Computed values

| Crystal | Space group | Case | Functional | Remark | Calculated smallest valence-to-conduction band gap at the same k-point [eV] | experiment |
|---|---|---|---|---|---|---|
| lithium bismuth oxide (LiBiO3) | R-3c, #167 | (11-20)-oriented surface, 10.8 Å thick film | PBE0@PBE | - | 1.948 | bulk LiBiO3 (Pccn): band gap = 1.63 eV |
| C1 Pb1 Si1 Te1 | R3m, #160 | ultrathin sheet, 2 monolayers | RPBE | - | 0.539 | - |
| Br1 Mo1 Te4 | P-1, #2 | - | HSE | - | 1.247 | - |
| lead iodide (PbI2) | P63mc, #186 | - | PBE+D3(BJ) | - | 2.190 | band gap = 2.54 eV (4-layer polytype, 1.5 K) |
| hexagonal GaS | - | ultrathin sheet, 3 monolayers | LDA | - | 1.722 | bulk GaS (P63/mmc): smallest direct gap = 2.92 eV (modulated reflectance at room temperature) |
| ZrO2 | P42/nmc | - | GGA-PBE | - | 4.171 | ZrO2 (tetragonal, P42/nmc): smallest direct gap = 5.87 eV (film, nanostructure, 5 nm layers in Al2O3 nanolaminate, Al2O3 absorption subtracted, optical transmission and reflection) |
| Ge1 Se2 | P-3m1, #164 | ultrathin sheet, 4 monolayers | r²SCAN+D3(BJ) | doubtful: the gap is so narrow that the bands may be crossed or inverted | 0.543 | bulk Ge1 Se2 (P21/c): band gap = 2.5 eV (crystalline) |
| TaVO5 | P21/m | - | HSE | - | 3.186 | - |
| (0001) corundum-type In2O3 surface | R-3c, #167 | 12.1 Å thick film | GGA-PBEsol | - | 1.260 | bulk In2O3 (Ia-3): band gap = 2.6 eV |
| 1T-HfSe2 | P-3m1, #164 | - | rev-vdW-DF2 | - | 1.329 | smallest direct gap = 2.02 eV (1T, reflectivity) |
| SnGeO4 | Cmmm | - | GGA-PBEsol | - | 0.964 | - |
| hexagonal-diamond Ge | P63/mmc | (10-10) surface, 3.5 Å film, hydrogen-capped | GGA-PBE | - | 1.447 | - |
| S1 Se3 W2 | Cm, #8 | ultrathin sheet, 2 monolayers | PBE+D3(BJ) | - | 1.475 | - |
| (110) beta-CsCl surface | - | 7.3 Å thick film | LDA | - | 3.847 | bulk CsCl (Pm-3m): band gap = 8.2 eV |
| MgHf2O5 | Cmcm | - | r²SCAN | - | 5.512 | - |
| Ge1 S1 Sn1 Te1 | Cm, #8 | - | GGA-PBE | - | 0.422 | - |
| rubidium selenide (Rb2Se3) | Cmc21, #36 | (110)-oriented surface, 18.7 Å thick film | PBE+D3 | - | 0.843 | - |
| BaAg2S2 | P-3m1 | (11-20) surface, 8.6 Å film | GGA-PBEsol | - | 1.074 | - |
| sodium silver oxide (NaAgO) | F-43m, #216 | (110)-oriented surface, 10.1 Å thick film | r²SCAN | doubtful: the gap is so narrow that the bands may be crossed or inverted | 0.037 | - |
| indium scandium nitride (InSc2N3) | Immm, #71 | - | optB88-vdW | - | 1.669 | - |
| Sb2 Se2 Te1 | R3m, #160 | - | PBE0@PBE | doubtful: the step to a band edge, which was taken from another method's bands, may not hold here | 0.614 | - |
| hexagonal La2O3 | P-3m1 | (11-20) surface, 9.8 Å film | HSE06@PBE | - | 4.056 | La2O3 (C-form, Ia-3): optical gap = 5.6 eV (film, onset of strong absorption, UV absorption edge) |
| (001) rocksalt MgO surface | - | 8.4 Å thick film | HSE06@PBE | - | 5.159 | bulk MgO (rock salt, Fm-3m): band gap = 7.7 eV |
| Janus SnSSe | - | ultrathin sheet, 4 monolayers | PBE+D3(BJ) | - | 0.824 | - |